Computed values

ordered ZnTe$_{0.125}$S$_{0.875}$ [F$\bar{4}$3m, #216], temperature: 300; Boltzmann equation in PET-MAD, on a structure that the potential relaxed and DFT didn't; average κ$_{L}$ at 300 K (MLIP, BTE) 15.53 W/m·K; highest principal lattice thermal conductivity at 300 K from the Peierls–Boltzmann equation with a machine-learned force field 15.53 W/m·K; MLIP-BTE phonon thermal conductivity at 300 K, minimised over all directions 15.53 W/m·K; ratio of maximum to minimum directional lattice thermal conductivity at 300 K from the Boltzmann transport equation with a machine learning interatomic potential 1.00; MLIP-BTE average κ$_{lat}$ at 300 K with no isotope scattering 16.25 W/m·K; mean relative phonon linewidth at 300 K (BTE, machine-learning potential) 1.95 %
InGa$_{5}$N$_{6}$ [P$\bar{4}$m2, #115], temperature: 300; Boltzmann equation in PET-MAD, on a structure that the potential relaxed and DFT didn't; average κ$_{L}$ at 300 K (MLIP, BTE) 95.58 W/m·K; highest principal lattice thermal conductivity at 300 K from the Peierls–Boltzmann equation with a machine-learned force field 112.62 W/m·K; MLIP-BTE phonon thermal conductivity at 300 K, minimised over all directions 61.50 W/m·K; ratio of maximum to minimum directional lattice thermal conductivity at 300 K from the Boltzmann transport equation with a machine learning interatomic potential 1.83; MLIP-BTE average κ$_{lat}$ at 300 K with no isotope scattering 112.61 W/m·K; mean relative phonon linewidth at 300 K (BTE, machine-learning potential) 0.19 %
MgCoCr$_{4}$O$_{8}$ [F$\bar{4}$3m, #216], temperature: 300; Boltzmann equation in PET-OMat, on a structure that the potential relaxed and DFT didn't (remark: without scattering by spins); average κ$_{L}$ at 300 K (MLIP, BTE) 43.41 W/m·K; highest principal lattice thermal conductivity at 300 K from the Peierls–Boltzmann equation with a machine-learned force field 43.41 W/m·K; MLIP-BTE phonon thermal conductivity at 300 K, minimised over all directions 43.41 W/m·K; ratio of maximum to minimum directional lattice thermal conductivity at 300 K from the Boltzmann transport equation with a machine learning interatomic potential 1.00; MLIP-BTE average κ$_{lat}$ at 300 K with no isotope scattering 43.84 W/m·K; lattice contribution to the a-axis thermal conductivity at 300 K (MLFF + BTE) 43.41 W/m·K
TiSi$_{2}$N$_{4}$ [P2$_{1}$/m, #11], temperature: 300; Boltzmann equation in PET-MAD, on a structure that the potential relaxed and DFT didn't; average κ$_{L}$ at 300 K (MLIP, BTE) 45.45 W/m·K; highest principal lattice thermal conductivity at 300 K from the Peierls–Boltzmann equation with a machine-learned force field 79.23 W/m·K; MLIP-BTE phonon thermal conductivity at 300 K, minimised over all directions 22.32 W/m·K; ratio of maximum to minimum directional lattice thermal conductivity at 300 K from the Boltzmann transport equation with a machine learning interatomic potential 3.55; MLIP-BTE average κ$_{lat}$ at 300 K with no isotope scattering 46.47 W/m·K; mean relative phonon linewidth at 300 K (BTE, machine-learning potential) 0.50 %
Pb$_{4}$TiSn$_{2}$TeO$_{13}$ [P2$_{1}$, #4], temperature: 300; Boltzmann equation in PET-MAD, on a structure that the potential relaxed and DFT didn't; average κ$_{L}$ at 300 K (MLIP, BTE) 0.91 W/m·K; highest principal lattice thermal conductivity at 300 K from the Peierls–Boltzmann equation with a machine-learned force field 1.01 W/m·K; MLIP-BTE phonon thermal conductivity at 300 K, minimised over all directions 0.85 W/m·K; ratio of maximum to minimum directional lattice thermal conductivity at 300 K from the Boltzmann transport equation with a machine learning interatomic potential 1.19; MLIP-BTE average κ$_{lat}$ at 300 K with no isotope scattering 0.92 W/m·K; mean relative phonon linewidth at 300 K (BTE, machine-learning potential) 6.40 %
Zn$_{3}$P$_{2}$O$_{8}$ [C2/c, #15], temperature: 300; Boltzmann equation in PET-MAD, on a structure that the potential relaxed and DFT didn't; average κ$_{L}$ at 300 K (MLIP, BTE) 1.84 W/m·K; highest principal lattice thermal conductivity at 300 K from the Peierls–Boltzmann equation with a machine-learned force field 2.13 W/m·K; MLIP-BTE phonon thermal conductivity at 300 K, minimised over all directions 1.31 W/m·K; ratio of maximum to minimum directional lattice thermal conductivity at 300 K from the Boltzmann transport equation with a machine learning interatomic potential 1.62; MLIP-BTE average κ$_{lat}$ at 300 K with no isotope scattering 1.85 W/m·K; mean relative phonon linewidth at 300 K (BTE, machine-learning potential) 3.59 %
HfTiNiPtSn$_{2}$ [P3m1, #156], temperature: 300; Boltzmann equation in PET-MAD, on a structure that the potential relaxed and DFT didn't; average κ$_{L}$ at 300 K (MLIP, BTE) 7.14 W/m·K; highest principal lattice thermal conductivity at 300 K from the Peierls–Boltzmann equation with a machine-learned force field 8.14 W/m·K; MLIP-BTE phonon thermal conductivity at 300 K, minimised over all directions 5.15 W/m·K; ratio of maximum to minimum directional lattice thermal conductivity at 300 K from the Boltzmann transport equation with a machine learning interatomic potential 1.58; MLIP-BTE average κ$_{lat}$ at 300 K with no isotope scattering 7.26 W/m·K; mean relative phonon linewidth at 300 K (BTE, machine-learning potential) 0.58 %
Cu$_{3}$VSe$_{4}$ (copper vanadium selenide) [P$\bar{4}$3m, #215], temperature: 300, grain: 50; Boltzmann equation in PET-MAD, on a structure that the potential relaxed and DFT didn't; average κ$_{L}$ at 300 K (MLIP, BTE) 6.74 W/m·K; highest principal lattice thermal conductivity at 300 K from the Peierls–Boltzmann equation with a machine-learned force field 6.74 W/m·K; MLIP-BTE phonon thermal conductivity at 300 K, minimised over all directions 6.74 W/m·K; ratio of maximum to minimum directional lattice thermal conductivity at 300 K from the Boltzmann transport equation with a machine learning interatomic potential 1.00; MLIP-BTE average κ$_{lat}$ at 300 K with no isotope scattering 6.84 W/m·K; mean relative phonon linewidth at 300 K (BTE, machine-learning potential) 1.55 %; vs experiment: thermal conductivity 4.27 W/(m K) (295 K, laser flash)